Computed values

Crystal  Space group  Case  experiment  Theory  Remark  Theoretical band gap Eg [eV]
FeNiF4  Cmmm  -  -  DFT (PBE)  -  0.00
Ru5Ir  P-6m2  +2.4% uniaxial strain along [1-100], other dimensions held  -  r2SCAN meta-GGA  -  0.00
Hg2Zn5STe6  R3m  -  -  DFT (PBE)  -  0.00
CdMgS2  P-6m2  -  -  rev-vdW-DF2  -  0.99
MoRe6Co  P-6m2  under biaxial strain of +1% in the (11-20) plane  -  WC  -  0.00
MgAl2O4 spinel  Fd-3m  -1% biaxial strain in the (001) plane  -  HSE06@PBE  -  7.15
Ta2NbC3  P-6  on the lattice of Ta2NbN3  -  PW91  -  0.00
lithium cobaltate  P63mc  -  -  DFT (PBE)  doubtful  1.12
TaIrCo2  P4/mmm  -  -  r²SCAN+rVV10  -  0.00
ordered Hf0.25Zr0.75N  Cmmm  under biaxial strain of -1.6% in the (010) plane  -  DFT (PBEsol)  -  0.00
ScNbMo2Fe2  Imm2  uniaxially strained by -1% along [010]  -  DFT (PBE)  -  0.00
LuYOsMg  F-43m  uniaxially strained by +1.6% along [110]  -  revPBE  -  0.00
Zn3S2Se  I-4m2  under biaxial strain of -0.5% in the (001) plane  -  DFT (PBEsol)  -  1.70
MnNiP  P-62m  under biaxial strain of -1.6% in the (11-20) plane  -  DFT (PBE)  -  0.00
germanium oxide  I41/amd  -  GeO2 (rutile, P42/mnm): band gap = 4.6 eV (single crystal, spectroscopic ellipsometry)  DFT (PBE)  -  1.90
platinum diantimonide  Pa-3  cell parameters taken from PtBi2  unstrained PtSb2 (Pa-3): band gap = 0.11 eV (single crystal, thermal gap, from intrinsic region 120-300 K, resistivity vs temperature)  r2SCAN meta-GGA  -  0.00
ordered Hf0.25Zr0.25Ti0.5O2  Pm  uniaxially strained by -0.75% along [010]  -  HSE06+D3(BJ)  -  4.49
Zr3Cu  Pm-3m  -  -  DFT-LDA  -  0.00
ordered W0.5Mo0.5S1.5Te0.5  P3m1  -  -  HSE06 hybrid DFT  -  0.56
red mercury diiodide  -  under biaxial strain of +2.4% in the (001) plane  unstrained HgI2 (P42/nmc): band gap = 2.13 eV  GW (G₀W₀@PBE)  -  1.91
Sc3P2  P4/m  under biaxial strain of -1.5% in the (001) plane  -  DFT (PBE)  -  0.00
AgAlSSe  Cc  -  -  DFT (PBE)  -  1.52
LiCuO  Cmcm  -  -  PBE0  -  2.83
PdTe2  -  sheet  -  optB88-vdW  -  1.21